Simulation summary

Q: What does MACE-MPA-0 (machine-learned potential) give for TaNb4N5 (space group P-6m2) (+1.2% biaxial strain in the (11-20) plane)?
A: The energy relative to the unstrained cell is 7.313 meV/atom and the mean in-plane stress, positive in tension is 8.791 GPa.

Q: What does PBEsol give for ordered Sc₀.₅In₀.₅N (space group No. 123) (+3.6% uniaxial strain along [110], other dimensions held)?
A: The lowest optical phonon at the zone centre (negative if imaginary) is -37.76 cm⁻¹.

Q: What does LDA give for MgCdHg3Te5 (space group Imm2)?
A: The volume is 33.3 Å³ per atom.

Task: estimate the MACE-MPA-0 (machine-learned potential) result for ordered Sc₀.₈₇₅Al₀.₁₂₅N (space group No. 12) (+1% uniaxial strain along [010]).
Answer: volume 11.2 Å³ per atom

Task: estimate the PBEsol+D3(BJ) result for ordered In₀.₇₅Ga₀.₂₅N (space group No. 6) (+1% biaxial strain in the (001) plane).
Answer: energy relative to the unstrained cell 1.996 meV/atom and mean in-plane stress, positive in tension 2.196 GPa

Q: What does vdW-DF-C09 give for Cd3Sn5Se8 (space group Fmm2)?
A: The formation energy is -0.31 eV per atom.

Q: What does SevenNet-l3i5 (machine-learned potential) give for Ba2ZrPbO6 (space group I4/m) (remark: doubtful: the cell is unstable against strain in DFT)?
A: The elastic constant C11 is 213.9 GPa, the elastic constant C12 is 78.56 GPa, the elastic constant C13 is 92.61 GPa, the elastic constant C33 is 229.1 GPa and the elastic constant C44 is -37.82 GPa.

Task: estimate the SevenNet-l3i5 (machine-learned potential) result for ZrNiP (space group No. 189).
Answer: volume 14.5 Å³ per atom

Task: estimate the LDA result for ordered Mg₀.₇₅Zn₀.₂₅O (space group No. 123) (at 10 GPa).
Answer: calculated band gap 3.19 eV

Q: What does PBE give for a 2D form of tungsten(IV) sulfide (+1% uniaxial strain along a shortest lattice vector)?
A: The ionization energy is 5.68 eV.

Task: estimate the MACE-MPA-0 (machine-learned potential) result for ordered ZnSe₀.₅Te₀.₅ (space group No. 115).
Answer: volume 26.7 Å³ per atom

Task: estimate the PBE result for Ruddlesden-Popper Sr2TiO4 (space group I4/mmm) (at 4 GPa).
Answer: elastic constant C33 259.1 GPa, elastic constant C44 68.50 GPa, Poisson's ratio (Hill average) 0.267, longitudinal speed of sound in a polycrystal 7.059 km/s, transverse speed of sound in a polycrystal 3.980 km/s and elastic Debye temperature 553.0 K

Q: What does PBE give for B20 ruthenium monosilicide?
A: The calculated band gap is 0.21 eV.
When it is measured, the band gap is 0.26 eV (electrical transport).

Q: What does PBEsol give for TiNbS4 (space group Cmmm)?
A: The formation energy is -1.11 eV per atom.

Q: What does PBE give for Fe₇Ni (space group No. 12) (+1.6% uniaxial strain along [100], other dimensions held)?
A: The magnetic moment is 2.26 μB per atom.

Q: What does PBEsol give for Lu4Y2O9 (space group R3)?
A: The electron effective mass is 0.44 electron masses.

Q: What does PBEsol give for La₃In (space group No. 194) (-3.6% biaxial strain in the (10-10) plane, other dimensions held) (remark: doubtful)?
A: The energy relative to the unstrained cell is 26.63 meV/atom.

Task: estimate the PBE result for ZrMoN2 (space group P-6m2) (+1% biaxial strain in the (0001) plane).
Answer: density of states within about 0.2 eV of the Fermi level 0.564 states/eV per atom and mean Fermi velocity 2.770 10⁵ m/s

Q: What does PBEsol give for Sn2Zn3SeTe4 (space group Cm)?
A: The mean distance from the Zn site to its first shell of neighbours is 3.061 Å.

Task: estimate the PET-OMAD-S (machine-learned potential) result for ordered MgS₀.₅Te₀.₅ (space group No. 156) (-2.4% biaxial strain in the (11-20) plane).
Answer: energy relative to the unstrained cell 5.131 meV/atom and mean in-plane stress, positive in tension -1.210 GPa

Task: estimate the PW91 result for EuCdZnP₂ (space group No. 156) (-3% biaxial strain in the (11-20) plane).
Answer: magnetic moment 1.40 μB per atom

Q: What does PBEsol give for scandium orthotantalate (space group No. 115)?
A: The lattice constant a is 3.486 Å, the lattice constant c is 5.147 Å, the density is 7.698 g/cm³ and the mean distance to the nearest neighbour is 2.015 Å.

Q: What does SevenNet-l3i5 (machine-learned potential) give for KMoS₂ (space group No. 2) (+2% uniaxial strain along [100])?
A: The volume is 19.9 Å³ per atom.

Q: What does PBE give for TaMo₃As₄ (space group No. 42)?
A: The density of states within about 0.4 eV of the Fermi level is 0.520 states/eV per atom and the energy relative to the Pmm2 order is 0.226 meV/atom.

Q: What does HSE06 give for ScGaO₃ (space group No. 8)?
A: The calculated band gap is 4.47 eV.

Q: What does PBEsol give for InGa₂As₂Sb (space group No. 44)?
A: The bulk modulus is 57 GPa.

Q: What does AM05 give for Hf3ScN4 (space group Pm-3m)?
A: The density of states within about 0.2 eV of the Fermi level is 0.257 states/eV per atom.

Q: What does LDA give for SiTi (space group Fm-3m)?
A: The density of states at the Fermi level is 0.270 states/eV per atom and the mean Fermi velocity is 3.519 10⁵ m/s.

Q: What does PBE give for CaOsS₃ (space group No. 140)?
A: The density is 5.653 g/cm³, the mean distance to the nearest neighbour is 2.499 Å, the lattice constant a is 5.895 Å, the lattice constant c is 11.04 Å and the mean distance from the S site to its 2 nearest neighbours is 2.434 Å.

Q: What does PBE give for YNi4In8 (space group I4/mmm)?
A: The magnetic moment is 0.00 μB per atom.

Q: What does PET-OMat-S (machine-learned potential) give for Fe₂Co₂Pt₃ (space group No. 107)?
A: The shear modulus (Hill average) is 75.16 GPa, the Young's modulus (Hill average) is 199.5 GPa, the elastic constant C11 is 305.7 GPa, the elastic constant C12 is 99.41 GPa, the elastic constant C13 is 166.4 GPa and the elastic constant C33 is 258.4 GPa.

Q: What does GFN1-xTB (tight binding) give for 2H-SiC (space group P63mc) (-0.75% biaxial strain in the (10-10) plane)?
A: The energy relative to the unstrained cell is 1.863 meV/atom and the mean in-plane stress, positive in tension is -3.535 GPa.